Crystal & Space group & System & Theory & Remark & CBM effective mass [m0] & experiment \\
\hline
GeAs (germanium monoarsenide) & - & ultrathin sheet & PBEsol & doubtful & 0.18 & - \\
Cd₂GeSiO₆ & R3 & - & PBE+D3(BJ) & - & 0.22 & - \\
MgZn3O4 & Pm & - & PBEsol & - & 0.20 & - \\
InGaAlAs₃ & Imm2 & - & RPBE & - & 0.03 & - \\
Cu₂SeSO₈ & Amm2 & - & PBE+U & - & 0.83 & - \\
Ga₂TeS & R3m & ultrathin sheet, 1L & rev-vdW-DF2 & - & 0.19 & - \\
Cd₂InGa₃S₈ & C2 & - & PBEsol & - & 0.21 & - \\
Hf₂ZrSi₃N₈ & P1 & - & PBEsol & - & 1.04 & - \\
Bi₂S₃ (bismuth trisulfide) & C2/m & - & rev-vdW-DF2 & - & 0.21 & Bi2S3 (Pnma): electron mass = 0.76 m_e (polycrystal, 3.4e+19 carriers per cm³, 295 K) \\
Sr4Zr3SnO12 & P4/m & - & PBE & - & 0.49 & - \\
Na₃Li₃Cl₄Br₂ & C2/m & - & PBEsol & - & 0.38 & - \\
Ga₃Al₅As₈ & Cm & - & r2SCAN & - & 0.12 & - \\
InBi₂GaO₆ & R3 & - & rSCAN & - & 0.97 & - \\
K₂AgBi & Cmcm & - & PBE & - & 0.16 & - \\
HfZrSn₂O₈ & I-4 & - & PBE & - & 0.42 & - \\
Zn2SnGeO6 & R3 & - & PBE & - & 0.19 & - \\
W₂SSe₃ & C2/m & ultrathin sheet, 1L & GLLB-SC & - & 0.33 & - \\
NiO₈ICl & R3 & ultrathin sheet, 2 monolayers & LDA & doubtful & 4.95 & - \\
TiSnSi₂O₈ & P3m1 & - & PBEsol & - & 1.01 & - \\
W₃MoS₇Te & Cm & - & GLLB-SC & - & 0.60 & - \\
FeTeO4F & C2/c & - & PBE & not the ground state; doubtful: the gap is so narrow that the bands may be inverted & 1.09 & - \\
MgHgZn₃S₅ & R3m & - & LDA & - & 0.13 & - \\
BN (boron nitride) & P-6m2 & - & non-SCC DFTB+LJ (tight binding) & doubtful & 0.78 & - \\
MgCd₂Zn₃O₆ & C2 & - & PBE+D4 & - & 0.12 & - \\
Bi₂SeSCl₂ & Pmc2₁ & - & PW91 & - & 0.41 & - \\
In2GaAsP2 & Cc & - & PBEsol & - & 0.05 & - \\
Sb₈S₆Te₅Se & Pm & - & r2SCAN & - & 0.29 & - \\
HfZrTiGeO₈ & P222 & - & r2SCAN+rVV10 & doubtful & 2.58 & - \\
Sr₂ZrSnO₆ & P4/mbm & - & vdW-DF-cx & - & 0.37 & - \\
Y₃TlZnAs₄ & P-43m & - & GLLB-SC & - & 0.69 & - \\
WS₂ (tungsten disulphide) & P6₃/mmc & ultrathin sheet, 1L & LDA & - & 0.31 & - \\
Hf₃SeS₅ & P31m & - & rev-vdW-DF2 & - & 0.55 & - \\